Computed values

Formula, Symmetry, Case, experiment, Method, Remark, Result
ordered K0.5Li0.5BeP, P-3m1, -, -, HSE06, -, computed direct band gap 2.535 eV
AgAlSiO4, I-4, -, -, B1WC, -, computed direct band gap 4.275 eV
LiCa2AsO, P4/mmm, lattice fixed to that of LiCa2PO, -, HSE06, -, computed direct band gap 0.980 eV
CaAl2O4, P21/m, biaxially strained by +0.8% in the (001) plane, -, HSE06, -, computed direct band gap 6.919 eV; energy relative to the unstrained structure 1.668 meV atom⁻¹; mean biaxial stress (tension positive) 3.203 GPa
CsHF, C2/m, -, -, CAM-B3LYP, -, computed direct band gap 10.47 eV
CsY2TlTe4, P-6m2, -, -, GGA-PBEsol, -, computed direct band gap 1.717 eV
GaAlBN3, Imm2, -, -, GGA-PBEsol, -, computed direct band gap 3.311 eV
CsKAg2ZrS4, P2, biaxially strained by +1.2% in the (010) plane, -, DD-RSH-CAM, -, computed direct band gap 4.425 eV
ordered Ga0.4Al0.6P, Cm, -, -, HSE06, -, computed direct band gap 2.785 eV
ordered In0.5Ga0.5P, P3m1, -2.25% [1-100] uniaxial strain, "unstrained In0.5Ga0.5P (alloy, F-43m): band gap 1.9 eV (295 K)", HSE06, -, computed direct band gap 1.449 eV
CrVO4-type InPO4, -, -, -, HSE06, -, computed direct band gap 4.963 eV
ordered K0.5Na0.5TlCl2, P2/m, -, -, HISS+SOC, -, computed direct band gap 4.539 eV
β-BeO, -, +2% [110] uniaxial strain, unstrained BeO (P63mc): band gap 10.6 eV, MS0, -, computed direct band gap 8.122 eV
Cs3SO4F, P-43m, -, -, HSE06, -, computed direct band gap 6.115 eV
hexagonal GeSb4Te7, P-3m1, -, -, r2SCAN+SOC, doubtful: the gap is so narrow that the bands may be crossed or inverted, computed direct band gap 0.019 eV
MgBe2ZnS4, P-42m, -1% biaxial strain in the (001) plane, -, GGA-PBEsol, -, computed direct band gap 2.971 eV
CsNbI6, R-3m, -, -, HSE06, -, computed direct band gap 1.405 eV
RuIn3, P42/mnm, +0.8% [110] uniaxial strain, -, HSE06, -, computed direct band gap 1.083 eV
LiLa2CuO2S2, P-4m2, biaxially strained by +1.6% in the (100) plane, -, HISS, -, computed direct band gap 3.699 eV
chalcopyrite ZnSiN2, -, under 1.5 GPa, -, GGA-PBEsol, -, computed direct band gap 3.344 eV
Lu5YO9, P31m, lattice fixed to that of La5YO9, -, HSE06, -, computed direct band gap 4.558 eV
In5NP4, Imm2, -, -, HSE06, -, computed direct band gap 0.387 eV
ordered Mg0.5Zn0.5S0.5Se0.5, P-4m2, biaxially strained by +2% in the (001) plane, -, r2SCAN0, -, computed direct band gap 4.139 eV
hexagonal La2O3, P-3m1, applied [1-100]–[0001] shear of +1.8%, "La2O3 (C-form, Ia-3): optical gap 5.6 eV (film, onset of strong absorption, UV absorption edge)", sX-LDA, -, computed direct band gap 5.104 eV
1T-SnSe2, P-3m1, -, "smallest direct gap 1.62 eV (CdI2 type (C6), direct transition, optical absorption)", r2SCAN+D3(BJ), doubtful: two programs disagree under rev-vdW-DF2, computed direct band gap 1.472 eV
In4PAs2Sb, P-4m2, -, -, HISS, -, computed direct band gap 0.754 eV; harmonic mean of the directional hole effective masses 0.116 m_0
ordered LiMg0.5Zn0.5N, R3m, applied [11-20]–[1-100] shear of +4.5%, -, GGA-PBEsol, -, computed direct band gap 1.325 eV
Na2H2ClF3, Pm, "+4.5% biaxial strain in the (001) plane, other dimensions held", -, sX-LDA, -, computed direct band gap 5.481 eV
BaBi2O4, Cmcm, -, -, HSE06, -, computed direct band gap 2.262 eV
layered hexagonal MgMoN2, -, biaxially strained by +1% in the (0001) plane, -, HSE06, -, computed direct band gap 2.379 eV
ordered GeS0.5Te0.5, Pmn21, -, -, HSE06, -, computed direct band gap 1.159 eV
Zn3SSe2, P3m1, -, -, r2SCAN-L, -, computed direct band gap 1.683 eV